Calculated properties

## Cu3PaSe4 [#215]
hybrid DFT (HSE06) results
calculated least direct gap: 1.27 eV
calculated band gap with spin-orbit coupling: 1.22 eV

## Ni8Zn3GeSi12 [#119]
DFT (r2SCAN) results
formation energy: -0.3 eV/atom

## (230)-oriented ZnBeGaPN4 surface [#7]
DFT (r2SCAN) results
remark: may be polar
surface energy: 1.7 J/m2

## Sc2Fe2RuAl [#63]
DFT (r2SCAN) results
formation energy: -0.4 eV/atom

## RbAl9Ti2O18 [#164]
DFT (r2SCAN) results
formation energy: -3.2 eV/atom

## (110)-oriented Rb2CdSn2S4 surface [#45]
DFT (r2SCAN) results
surface energy: 0.1 J/m2

## VSb2I2 [#164]
r2SCAN+rVV10 results
density: 5.36 g/cm³
energy above competing phases: 35 meV/atom
cohesive energy: 3.16 eV/atom

## MgBeAlF7 [#64]
a hybrid's calculation of manganese's light (HSE06 ΔSCF on r2SCAN+U's structure, scaled to measurement) results
energy of Mn²⁺'s emission: 2.16 eV

## NiAs-type PtSn [P63/mmc], (20-21) surface
DFT-PBEsol results
work function: 4.5 eV

## Rb2Zn2HfS5 [#63]
DFT (r2SCAN) results
shear modulus: 20 GPa
Young's modulus: 50 GPa

## MnFeAl4 [#123], without spin polarization
DFT (r2SCAN) results
formation energy: -0.2 eV/atom

## SrIr2P2 [#62]
r2SCAN+rVV10 results
formation energy: -0.8 eV/atom

## (100)-oriented NiPb2Bi2 surface [#100], without spin polarization
DFT (r2SCAN) results
work function: 3.9 eV

## (101)-oriented LaCo3Ga4 surface [#123]
DFT (r2SCAN) results
surface energy: 1.3 J/m2

## HfSiAs [I4/mmm], (001) surface
DFT (r2SCAN) results
work function: 5.4 eV

## zirconium monogermanide (ZrGe) [#198]
DFT (r2SCAN) results
calculated band gap: 0.0 eV
lab value: ZrGe (Pnma): band gap 0 eV (metallic, no gap)

## Co2AlTe [I4/mmm]
DFT (r2SCAN) results
density: 6.65 g/cm³
energy above competing phases: 161 meV/atom
cohesive energy: 4.00 eV/atom
states at Fermi level: 0.37 per eV per atom

## LaY3N4 [#31]
DFT (r2SCAN) results
bulk modulus: 121 GPa

## (011)-oriented CuAlF6 surface [#14]
r2SCAN+rVV10 results
semilocal electron affinity: 9.23 eV
semilocal ionisation energy: 11.23 eV

## MnSn3 [#2]
DFT (r2SCAN) results
calculated band gap: 0.0 eV

## (11-20)-oriented In2Si4O9 surface [#176]
DFT (r2SCAN) results
remark: may be polar
surface energy: 1.0 J/m2

## Sc4Zr2Ti3Al19 [#123]
DFT (r2SCAN) results
remark: the magnetic order is undecided
largest atomic moment: 0.46 μB
magnetisation: 0.03 T
size of the spin polarisation at Fermi level: 5 %
lead of parallel spins over the best other order: 0.0 meV per magnetic atom

## CsKWS4 [#62]
HSE06+D3 results
calculated band gap: 2.7 eV

## LaBiMnO6 [P-31c]
DFT (r2SCAN) results
magnetic moment: 0.0 μB/atom